Computed values

Ag1 Al2 Na1 S4 (C2/m, no. 12), at p = 1 GPa; PBEsol; electron band mass 0.45 m₀
tetragonal perovskite barium titanate; PBE; length of lattice vector a 3.996 angstrom; c-axis lattice parameter 4.227 angstrom; ρ_calc 5.735 g/cc; nearest-neighbor distance averaged over all atoms 2.093 angstrom; vs experiment: a = 3.996, c = 4.029 Å (powder XRD), density 6.08 g/cm³
Al4 O5 (Cmcm, no. 63), at p = 7.5 GPa; MACE-MPA-0 (machine-learned potential); cell volume per atom 10.1 Å³/atom
Bi2 Mn1 S4, two-dimensional (2D) nanosheet; WC; E_vac − E_CBM 4.70 eV
tetragonal copper(I) tetraiodomercurate(II), (100) in-plane biaxial strain of -1.2%; PBEsol; cell volume per atom 31.4 Å³/atom; vs experiment: unstrained Cu2HgI4 (I-42m): volume 32.45 Å³/atom (diffraction)
Cu1 Ni1 (Cmmm, no. 65), at p = 6 GPa; WC; mean Fermi speed 3.323 10⁵ m/s
sulvanite-type copper vanadium telluride; PBEsol; cell volume per atom 24.4 Å³/atom
Cr2O3 (chromia) (R-3c, no. 167); MACE-MPA-0 (machine-learned potential); cell volume per atom 10.3 Å³/atom; vs experiment: volume 9.66 Å³/atom (diffraction)